Q: What does GGA-PBEsol give for In4PAs3 (R3m) (+3% biaxial strain in the (0001) plane)?
A: The average volume per atom is 28.7 Å³ per atom.

Q: What does PET-OMat-S (machine-learned potential) give for Zr2HfO6 (I4/mmm, #139) (at 4.5 GPa)?
A: The average volume per atom is 10.9 Å³ per atom.

In experiments on LiCoO2 (R-3m), the volume is 8.06 Å³/atom (diffraction).
Task: estimate the GGA-PBEsol result for layered LiCoO2.
Answer: average volume per atom 8.0 Å³ per atom

Q: What does PET-OMat-S (machine-learned potential) give for Ag4CuNiSn2 (Pm, #6) ((100) in-plane biaxial strain of +1.6%)?
A: The average volume per atom is 17.7 Å³ per atom.

Task: estimate the GGA-PBE result for FeCo2 (I4/mmm, #139).
Answer: average volume per atom 11.2 Å³ per atom

As measured, unstrained Li2SrTa2O7 (I4/mmm) has a volume of 11.83 Å³/atom (diffraction).
Q: What does GGA-PBE give for Ruddlesden–Popper Li2SrTa2O7 (I4/mmm, #139) ((001) in-plane biaxial strain of +1.2%)?
A: The average volume per atom is 12.3 Å³ per atom.

Task: estimate the MACE-MPA-0 (machine-learned potential) result for Ta3CB2 (Amm2, #38).
Answer: average volume per atom 11.9 Å³ per atom

Experimentally, MoN (P63mc) has a volume of 10.01 Å³/atom (diffraction).
Q: What does r2SCAN meta-GGA give for MoN (P63/mmc, #194)?
A: The average volume per atom is 10.0 Å³ per atom.

Q: What does GGA-PBE give for ZnSiN2 (P3m1) (+1.2% biaxial strain in the (0001) plane)?
A: The average volume per atom is 11.0 Å³ per atom.

Q: What does GGA-PBEsol give for Zr4TaNbMo2N8 (Fmm2, #42) ((001) in-plane biaxial strain of +3%)?
A: The average volume per atom is 11.3 Å³ per atom.

Q: What does MACE-MPA-0 (machine-learned potential) give for TaW (Cmme, #67)?
A: The average volume per atom is 17.1 Å³ per atom.

Q: What does MACE-MPA-0+D3(BJ) (machine-learned potential) give for YAl3N4 (Cmmm, #65) ((001) in-plane biaxial strain of +1.5%)?
A: The average volume per atom is 10.1 Å³ per atom.

Task: estimate the DFT-LDA result for La3Al (Pm-3m, #221).
Answer: average volume per atom 28.2 Å³ per atom

Task: estimate the GGA-PBE result for In2PAs (R3m).
Answer: average volume per atom 28.0 Å³ per atom

Task: estimate the MACE-MPA-0 (machine-learned potential) result for rock-salt ScBi.
Answer: average volume per atom 27.3 Å³ per atom

Q: What does GGA-PBE give for TiMoC2 (R-3m, #166) (+2.4% uniaxial deformation along [0001])?
A: The average volume per atom is 10.4 Å³ per atom.

Q: What does WC give for Ni3Au4 (Cm, #8) (treated as non-magnetic)?
A: The average volume per atom is 14.5 Å³ per atom.

Task: estimate the DFT-LDA result for TiMo3N2 (Imm2, #44).
Answer: average volume per atom 11.5 Å³ per atom

Experimentally, NbSi2 (P6222) has a volume of 14.60 Å³/atom (diffraction).
Q: What does DFT-LDA give for C40 NbSi2?
A: The average volume per atom is 14.2 Å³ per atom.

Q: What does PET-OMat-S (machine-learned potential) give for Li4Cr3NiO8 (R-3m, #166) (remark: not the ground state)?
A: The average volume per atom is 9.1 Å³ per atom.

Experimentally, AgInSe2 (I-42d) has a volume of 27.00 Å³/atom (diffraction).
Task: estimate the GGA-PBE result for AgInSe2 (I4/mcm, #140).
Answer: average volume per atom 24.4 Å³ per atom

Q: What does MACE-MPA-0 (machine-learned potential) give for BaSrZr2O6 (R3m, #160)?
A: The average volume per atom is 15.1 Å³ per atom.

Task: estimate the GGA-PBEsol result for CePd2Ga2 (P4/nmm) (-0.75% biaxial strain in the (110) plane).
Answer: average volume per atom 18.4 Å³ per atom

Q: What does optB88-vdW give for CdPTe3 (C2/m, #12)?
A: The average volume per atom is 32.7 Å³ per atom.